Simulation summary

OFR2 run on PuGe3 (space group Pm-3m) (remark: not the ground state) finished: ΔH_f = -0.43 eV/atom
DFT-PBEsol run on Sr2Mg2ZnAu3Ga4 (space group Cm) finished: ΔH_f = -0.54 eV/atom
DFT-HSE06 run on InGaAlTe4 (space group P-4), P-4 ordering, 67% unlike pairs (remark: doubtful: it includes the strain energy of another functional's geometry) finished: ΔH_f = -0.38 eV/atom
DFT (LDA) run on Ba2Y2O5 (space group P21/c) (remark: doubtful: it includes the strain energy of another functional's geometry) finished: ΔH_f = -3.17 eV/atom
DFT-r2SCAN run on Co3Ni3Ge2Si2 (space group Cm) finished: ΔH_f = -0.18 eV/atom
DFT-PBEsol run on Ba3CaCo2O8 (space group P-3m1) (remark: not the ground state) finished: ΔH_f = -2.08 eV/atom
LAK run on KBaBi (space group F-43m) finished: ΔH_f = -0.79 eV/atom
DFT-PBEsol run on Y2LuZn6Al6 (space group Fmmm) finished: ΔH_f = -0.40 eV/atom
DFT-r2SCAN run on Cs2BaCdAs2 (space group I4mm) finished: ΔH_f = -0.73 eV/atom
HSE06+D3(BJ) run on C4H10Br2CuN10 (space group P-1) finished: ΔH_f = -0.09 eV/atom
DFT-PBEsol run on La2AuCdSi2 (space group P-6m2) finished: ΔH_f = -0.69 eV/atom
DFT-PBEsol run on MgPb3Sn2Se6 (space group P3m1) finished: ΔH_f = -0.61 eV/atom
DFT (LDA) run on Y4SiSe3 (space group I4/mmm) (remark: doubtful: it includes the strain energy of another functional's geometry) finished: ΔH_f = -1.72 eV/atom
MACE-MPA-0 (machine-learned potential) run on ordered ZnSe0.2Te0.8 (space group I-4m2) finished: ΔH_f = -0.53 eV/atom
DFT-r2SCAN run on LuGeSi (space group Cmcm) finished: ΔH_f = -0.56 eV/atom
PET-OMat-S (machine-learned potential) run on Ti2CdCl4 (space group C2/m) finished: ΔH_f = -1.38 eV/atom
WC run on CuGaTi2O6 (space group R3) (remark: doubtful: it includes the strain energy of another functional's geometry) finished: ΔH_f = -2.33 eV/atom
PBEsol+D3 run on ZnInSbTe (space group R3m) (remark: doubtful: it includes the strain energy of another functional's geometry) finished: ΔH_f = -0.18 eV/atom
DFT-PBEsol run on Cd3SiO (space group Imma) finished: ΔH_f = -0.11 eV/atom
PBEsol+D3(BJ) run on zinc telluride (ZnTe) (space group P6422) finished: ΔH_f = -0.23 eV/atom; vs experiment: ZnTe (F-43m): formation enthalpy -119.2 kJ/mol, or -0.6177 eV/atom (experimental value from handbooks)
SevenNet-0 (machine-learned potential) run on CsVCl6 (space group R-3m) finished: ΔH_f = -1.36 eV/atom
DFT-HSE06 run on Ti4CrMoNi2 (space group P4/mmm) finished: ΔH_f = -0.09 eV/atom
DFT-PBEsol run on Li2HgSiS3Se (space group Cc) finished: ΔH_f = -0.83 eV/atom
SevenNet-l3i5 (machine-learned potential) run on ordered Cd0.25Zn0.75O (space group R-3m) finished: ΔH_f = -1.20 eV/atom